First-principles data

Formula  Space group  Case  Theory  Remark  Result  observed
In2GaAlP4  R3m  +1.6% biaxial strain in the (0001) plane, other dimensions held  PBE0  -  calculated smallest direct gap 2.229 eV  -
C6H12N3OP  R3m  under an applied pressure of 2 GPa  MS1  -  calculated smallest direct gap 4.832 eV  -
Sr3Bi2O4Te2  R-3m  -  DD-RSH-CAM+SOC  -  calculated smallest direct gap 1.201 eV  -
C24H22N2O4  P-1  -  HSE06+D3(BJ)  -  calculated smallest direct gap 2.759 eV; hole mass (harmonic mean over directions) 2.815 m_e  -
cesium zinc iodide CsZn2I5  C2  -  HSE12+SOC  -  calculated smallest direct gap 4.170 eV; hole mass (harmonic mean over directions) 0.888 m_e; shear modulus (Hill average) 3.14 GPa; Young's modulus (Hill average) 8.00 GPa; Poisson's ratio (Hill average) 0.274; longitudinal speed of sound in a polycrystal 1.555 km/s  -
Al6P2AsSb3  P3m1  -  hybrid DFT (HSE06)  -  calculated smallest direct gap 0.888 eV; hole mass (harmonic mean over directions) 0.289 m_e  -
CdI2-type hafnium diselenide  -  +3% strain along the [0001] axis, no transverse cell relaxation  r²SCAN+D3(BJ)  -  calculated smallest direct gap 1.792 eV  unstrained HfSe2 (1T, P-3m1): smallest direct gap = 2.02 eV (reflectivity)
chalcopyrite silver indium telluride  -  +1% (100) biaxial strain, out-of-plane dimension fixed  hybrid DFT (HSE06)  -  calculated smallest direct gap 0.947 eV; energy relative to the unstrained cell 1.788 meV/atom; mean in-plane stress, positive in tension 0.820 GPa  unstrained AgInTe2 (I-42d): smallest direct gap = 1.12 eV (300 K, absorption)
SiGe4C3  I-42m  (100) biaxial strain, ε = +3%  HSEsol  -  calculated smallest direct gap 0.855 eV  -
Mg3N2  P-3m1  -  DFT (r2SCAN)  -  calculated smallest direct gap 2.340 eV  Mg3N2 (Ia-3): band gap = 2.8 eV
HgCd3TeSe3  R3m  -  PBE0-1/3  -  calculated smallest direct gap 2.049 eV  -
BaSrRhH5  Imm2  +2.4% uniaxial strain along [100], other dimensions held  hybrid DFT (HSE06)  doubtful: the k-points may have missed a band edge, or a crossing of bands  calculated smallest direct gap 1.310 eV  -
ordered Sr0.25Ca0.75Po  Pm-3m  +1.5% (110) biaxial strain, out-of-plane dimension fixed  hybrid DFT (HSE06)  -  calculated smallest direct gap 2.171 eV; median energy of the optical transitions 5.094 eV; energy relative to the unstrained cell 4.901 meV/atom; mean in-plane stress, positive in tension 1.061 GPa  -
Ca6W2N6O  R-3  -  r²SCAN+rVV10  -  calculated smallest direct gap 1.887 eV  -
BaB2O4 (BBO)  R3c  -  DFT (r2SCAN)  -  calculated smallest direct gap 5.535 eV  -
ordered Hg0.75Zn0.25S0.5Se0.5  Cmm2  [100] axis strained uniaxially by -1%  r²SCANh  -  calculated smallest direct gap 0.587 eV  -
Ge2Sn2TeSSe2  Cm  at 1 GPa  SCAN+rVV10  -  calculated smallest direct gap 0.531 eV  -
magnesium zinc cadmium oxide Mg4ZnCdO6  C2  -  TASK  -  calculated smallest direct gap 4.005 eV  -
wurtzite-stannite CZTS  -  (010) biaxial strain, ε = +1.2%  DFT (PBEsol)  doubtful: the gap is so narrow that the bands may be crossed or inverted  calculated smallest direct gap 0.021 eV  -
In4Al2P5As  P3m1  -  GW (G0W0 from r²SCAN)  -  calculated smallest direct gap 1.572 eV  -
Bi3GaS3Te3  Pm  -  hybrid DFT (HSE06)  -  calculated smallest direct gap 1.228 eV  -
ordered GeS0.4Se0.4Te0.2  R3m  -  DFT (r2SCAN)  -  calculated smallest direct gap 0.728 eV  -
tantalum telluride Ta2Te9  C2/c  -  v2-sregTM  -  calculated smallest direct gap 0.364 eV  -
WO3 (tungsten(VI) oxide)  P-421m  -2.4% strain along the [001] axis, no transverse cell relaxation  SOGGA11  -  calculated smallest direct gap 1.054 eV  unstrained WO3 (P21/c): smallest direct gap = 3.5 eV (direct optical gap, photoelectrochemical)
RbLi2BrCl2  Immm  -  hybrid DFT (HSE06)  -  calculated smallest direct gap 6.124 eV  -
HfSn5N8  R-3m  -  PBE0  -  calculated smallest direct gap 2.504 eV  -
Fr-Mn-Bi compound FrMnBi  P4/nmm  keeping the FrMnSb lattice  SCAN0  -  calculated smallest direct gap 1.732 eV; largest spin moment on one atom 4.437 μB  -
Al7P2As4Sb  R3m  under an applied pressure of 4 GPa  hybrid DFT (HSE06)  -  calculated smallest direct gap 1.597 eV  -
Mg3HgN2O  P4/mmm  -  hybrid DFT (HSE06)  -  calculated smallest direct gap 0.315 eV; shear modulus (Hill average) 67.55 GPa; Young's modulus (Hill average) 172.4 GPa; elastic constant C11 272.4 GPa; elastic constant C12 15.04 GPa; elastic constant C13 65.95 GPa  -
Ca5P8  C2/m  -1% biaxial strain in the (001) plane  hybrid DFT (HSE06)  -  calculated smallest direct gap 1.901 eV; hole mass (harmonic mean over directions) 0.602 m_e; energy relative to the unstrained cell 1.912 meV/atom; mean in-plane stress, positive in tension -1.286 GPa  -
rubidium thallium zinc antimonide RbTlZn2Sb2  P-3m1  -  DFT-LDA  -  calculated smallest direct gap 0.221 eV  -
In7P5As2  I-4m2  -  B1WC  doubtful: the k-mesh, or the interpolation on it, may be too coarse  calculated smallest direct gap 0.865 eV  -